Fe5Si3 (space group P4/mmm) by r2SCAN → volume 10.9 Å³/atom; vs measured: Fe5Si3 (P63/mcm): volume 11.58 Å³/atom (diffraction)
Ag4Se (space group P-6) by r2SCAN+rVV10 → volume 19.8 Å³/atom
KSb (space group P21/c) by LAK → volume 39.6 Å³/atom; vs measured: volume 37.39 Å³/atom (diffraction)
SrHfN2 (space group P4/nmm) by r2SCAN → volume 16.7 Å³/atom
Na3Mn2P3 (space group P-1) by r2SCAN → volume 19.6 Å³/atom
Ga5Al3As8 (space group P-4) by r2SCAN → volume 22.8 Å³/atom
YCo2ScO6 (space group P31m) by r2SCAN → volume 11.3 Å³/atom
NiCrO3 (space group P-1) by r2SCAN+U → volume 9.6 Å³/atom
Y2TaO5 (space group Immm) by r2SCAN → volume 13.5 Å³/atom
CuPtS2 (space group P42/mmc) by r2SCAN+rVV10 → volume 17.8 Å³/atom
Rb2CuVO4 (space group Pnma) by r2SCAN → volume 19.5 Å³/atom
NaVSe2 (space group R-3m) by r2SCAN+rVV10 → volume 20.6 Å³/atom
Mg5O3 (space group P-3m1) by r2SCAN → volume 12.3 Å³/atom
Na2RhH2 (space group I4/mmm) by r2SCAN+rVV10 → volume 12.6 Å³/atom
zinc-blende scandium monophosphide by r2SCAN+rVV10 → volume 25.8 Å³/atom; vs measured: ScP (Fm-3m): volume 18.74 Å³/atom (diffraction)
MnCrVS3 (space group P6322) by r2SCAN+rVV10 → volume 16.1 Å³/atom
ScFeSi (space group P-62m) by r2SCAN → volume 15.6 Å³/atom
MgBeO2 (space group Pna21) by r2SCAN → volume 9.0 Å³/atom
MgTi2VN4 (space group I-4m2) by PBEsol → volume 9.1 Å³/atom
Cr2SiOSe4 (space group R3m) by r2SCAN+rVV10 → volume 20.9 Å³/atom
CrZr2AsSe4 (space group P3m1) by r2SCAN+rVV10 → volume 23.1 Å³/atom
Sr3Nb2As4 (space group P2) by r2SCAN → volume 27.2 Å³/atom
In2V3Mo6S18 (space group P-1) by r2SCAN → volume 21.8 Å³/atom
Nb6Si (space group C2/m) by r2SCAN → volume 17.6 Å³/atom